Formula  Space group  Case  Theory  V/N [Å³/atom]  measured
chalcopyrite MgSnAs$_2$  -  -  DFT (r2SCAN)  27.6  -
PbSi$_5$C$_6$  Pmm2  -  PET-OMAD-S (machine-learned potential)  11.4  -
LaYCu$_2$Ga$_6$  Amm2  -  r²SCAN+SOC  18.3  -
AgCuIn2Te4  I-4  at 1 GPa  DFT (PBEsol)  30.6  -
TaCu$_2$  I4/mmm  -  DFT (PBEsol)  13.5  -
NiSnSb  F$\bar{4}$3m  -  BLYP  22.9  -
Nb$_3$W  Pm$\bar{3}$n  -  optB88-vdW  17.8  -
SrAg$_2$GaSi  C2  -  MACE-MPA-0 (machine-learned potential)  21.8  -
ordered AgBr$_{0.2}$I$_{0.8}$  I4/mmm  (110)-plane biaxial strain: +2%  r²SCAN+D4  28.0  -
Ba3CaTe4  Cmmm  -2% biaxial strain in the (001) plane  optB88-vdW  39.8  -
stannite Cu2HgSnSe4  I-42m  +1.5% uniaxial strain along [110]  DFT (PBEsol)  24.2  unstrained Cu2HgSnSe4 (I-42m): volume 24.25 Å³/atom (diffraction)
ordered Mg$_{0.25}$Cd$_{0.75}$O  P$\bar{4}$3m  -  hybrid DFT (HSE06)  15.1  -
BaSrPdMg  R3m  -  PET-OMat-S (machine-learned potential)  38.8  -
NbWMoC$_3$  Amm2  -  PET-MAD-S 1.6 (machine-learned potential)  10.9  -
RhCu$_8$  I4/mmm  -  BEEF-vdW  12.6  -
La$_2$TlTe  Cmcm  -  PET-MAD-S 1.6 (machine-learned potential)  33.3  -
CdPbSTe  Pmm2  -  r²SCAN0  30.1  -
CuAgZnGeS$_4$  I$\bar{4}$  -  DFT-LDA  19.0  -
LiCuAl$_2$SeTe$_3$  P1  -  DFT (PBEsol)  26.3  -
MoPd$_3$  P6$_3$/mmc  -  DFT (PBEsol)  14.6  -
Rb$_2$SCl$_4$IBr  I4mm  -  PBEsol+D3  28.3  -
Pb2Sn2TeSSe2  Pm  -  HISS  29.7  -
WAl$_3$  Pm$\bar{3}$m  -  DFT (r2SCAN)  15.0  -
ordered AuBr$_{0.5}$I$_{0.5}$  P$\bar{4}$2$_1$m  uniaxially strained by +1% along [110]  PET-MAD-S 1.6+D3(BJ) (machine-learned potential)  29.5  -
BaZn$_2$AgGa  I4mm  -  DFT (PBEsol)  21.8  -
zinc-blende InSb  F$\bar{4}$3m  (111)-plane biaxial strain: +4.5%  DFT-LDA  35.7  unstrained InSb (F-43m): volume 33.85 Å³/atom (diffraction)
Mg$_3$AgCu$_2$  P4/mmm  -  hybrid DFT (HSE06)  16.7  -
Nb$_4$InC$_2$P  P$\bar{6}$m2  -  HISS  14.4  -
PbS  R3m  -  AM05  31.3  PbS (Fm-3m): volume 26.06 Å³/atom (250 K, diffraction)
ZnY$_3$N  Pm$\bar{3}$m  -  PET-MAD-S 1.6 (machine-learned potential)  21.7  -
TaSiP  P4/nmm  -  r²SCAN+SOC  15.1  -
CdO2Sr  R-3m  -  vdW-DF-cx  14.9  -